Calculated properties

r2SCAN meta-GGA run on Y₂MgGeO₆ (R3̄, rhombohedral) finished: energy offset between the first and second valence bands = 0.20 eV
HSE06 hybrid DFT run on Li₃AmSb₂ (P3̄m1, trigonal) finished: calculated band gap Eg = 0.0 eV
HSE06 hybrid DFT run on NaCd₄P₃ (R3̄m, rhombohedral) finished: calculated band gap Eg = 0.7 eV; vs measured: NaCd4P3 (R-3m): band gap 1.0 eV (nanostructure, diffuse reflectance)
r²SCAN+rVV10 run on K₂AgSrCl₅ (Cmc2₁, orthorhombic) finished: energy offset between the first and second valence bands = 0.01 eV
r2SCAN meta-GGA run on NiAu₂Sn₄ (R3̄m, rhombohedral) finished: total DOS at the Fermi energy calculated with SOC = 0.44 per eV per atom
r2SCAN meta-GGA run on ScNb₃Fe₈ (R3m, rhombohedral) finished: mean atomic volume = 14 A^3/atom
r²SCAN+U run on Sr4NiRh3O12 (Im-3m) finished: imaginary part of the interband dielectric function at 3 eV = 2.9, imaginary part of the interband dielectric function at 5 eV = 4.9
r²SCAN+U run on Fe₂GaO₄ (C2/c, monoclinic) finished: 2p orbital population per O atom (occupied states) = 5.1, VBM-referenced center of mass of the occupied O 2p partial DOS = -4.55 eV
r2SCAN meta-GGA run on ScRhPdCu (Pmmm, orthorhombic) finished: shear modulus of elasticity = 65.3 GPa, tensile modulus = 173 GPa, Poisson ratio = 0.32, density = 9.02 g/cm^3, inverse volume compressibility = 162 GPa, universal anisotropy = 0.83
r2SCAN meta-GGA run on FeNi₆Ga (P4/mmm, tetragonal) finished: net magnetization = 0.85 T, spin polarisation at the Fermi level = -46 %
r²SCAN+rVV10 run on C9H15F3O3 (P63) finished: E_f = -0.5 eV per atom
HSE06 hybrid DFT run on C₁₀H₈N₄I₄ (P1̄, triclinic) finished: calculated band gap Eg = 2.0 eV
r²SCAN+rVV10 run on Ca₅MgTe₆ (C2/m, monoclinic) finished: 5s orbital population per Te atom (occupied states) = 1.8, VBM-referenced center of mass of the occupied Te 5s partial DOS = -10.18 eV, 5p orbital population per Te atom (occupied states) = 5.4, VBM-referenced center of mass of the occupied Te 5p partial DOS = -1.73 eV
r²SCAN+rVV10 run on cadmium(II) iodide (CdI₂) (R3̄m, rhombohedral) finished: density-of-states mass of conduction electrons = 2.0 m0, conduction-band effective DOS at 300 K = 7.3e+19 per cm³, energy separation to the next conduction band = 0.00 eV, mh = 1.4 m0, density-of-states mass md* for holes = 5.2 m0, effective density of states in the valence band at 300 K = 3e+20 per cm³
r²SCAN+rVV10 shifted to the HSE06 gap run on C₆H₆BNO₄ (P2₁/c, monoclinic) finished: index of refraction at 589 nm along a principal axis tilted 30° from a = 1.64, nb(589 nm) = 1.87, refractive index at 589 nm at 42° to the c axis = 2.06
r2SCAN meta-GGA run on Ti₂MnCoIr₂Ga₂ (P4̄m2, tetragonal) finished: 3d orbital population per Ti atom (occupied states) = 2.9, barycentre of the filled part of the Ti 3d band referenced to the Fermi energy = -2.61 eV, 3d orbital population per Mn atom (occupied states) = 5.6, barycentre of the filled part of the Mn 3d band referenced to the Fermi energy = -3.14 eV, 3d orbital population per Co atom (occupied states) = 7.8, barycentre of the filled part of the Co 3d band referenced to the Fermi energy = -2.35 eV